{"compound": "rutile TiO2", "space_group": "P42/mnm", "method": "PBE", "E_form [eV atom⁻¹]": -3.0, "measured": "formation enthalpy -912 kJ/mol (rutile, 298 K)"}
{"compound": "NiBr2", "system": "two-dimensional structure, uniaxially strained in-plane by -1%, normal to a shortest lattice vector", "method": "PET-OMat-S (machine-learned potential)", "energy difference ΔE with respect to the unstrained lattice [meV atom⁻¹]": 0.498, "2D uniaxial stress σ (positive in tension) [N/m]": -0.416}
{"compound": "InGa3N4", "space_group": "P-4m2", "system": "-1.2% isotropic strain within the (001) plane", "method": "GFN1-xTB (tight binding)", "energy difference ΔE with respect to the unstrained lattice [meV atom⁻¹]": 1.579, "mean in-plane stress σ∥ (positive = tensile) [GPa]": -1.591}
{"compound": "SnGeO4", "space_group": "Pnc2", "system": "+3% (001) biaxial strain, out-of-plane dimension fixed", "method": "rev-vdW-DF2", "hole effective mass (harmonic mean over directions) [mₑ]": 1.991}
{"compound": "fluorite-type PtGa2", "space_group": "Fm-3m", "method": "optB86b-vdW", "B0 [GPa]": 118}
{"compound": "W2MoO9", "space_group": "P4/mmm", "method": "LDA", "remark": "doubtful: it includes the strain energy of another functional's geometry", "E_form [eV atom⁻¹]": -2.3}
{"compound": "M'-LuTaO4", "method": "PBE", "electron band mass [mₑ]": 1.96}
{"compound": "BaCeNCl3", "space_group": "Ima2", "system": "+3.6% isotropic strain within the (001) plane", "method": "PET-OMat-S (machine-learned potential)", "cell volume per atom [A^3/atom]": 28}
{"compound": "NbPI", "space_group": "P-6m2", "system": "+0.5% isotropic strain within the (0001) plane", "method": "PBE+D3(BJ)", "a-axis length [Å]": 3.564, "unit-cell edge length c [Å]": 11.77, "crystal density [g cm⁻³]": 6.431, "mean nearest-neighbour distance [Å]": 2.657, "shortest Nb–neighbor distance in the first coordination shell [Å]": 2.497, "longest Nb–neighbour distance in the first coordination sphere [Å]": 2.817}
{"compound": "gamma-CuI", "space_group": "F-43m", "system": "at 2 GPa", "method": "PBE+D3", "cell volume per atom [A^3/atom]": 27, "measured": "CuI (F-43m) at ambient pressure: volume 27.74 Å³/atom (diffraction)"}
{"compound": "Na4SSe", "space_group": "P4/mmm", "system": "+2% isotropic strain within the (001) plane", "method": "PET-MAD-S 1.6 (machine-learned potential)", "remark": "without LO-TO splitting", "highest-frequency Γ mode without LO–TO splitting [1/cm]": 237}
{"compound": "WGeSi", "space_group": "Fdd2", "method": "PBEsol", "cell volume per atom [A^3/atom]": 14}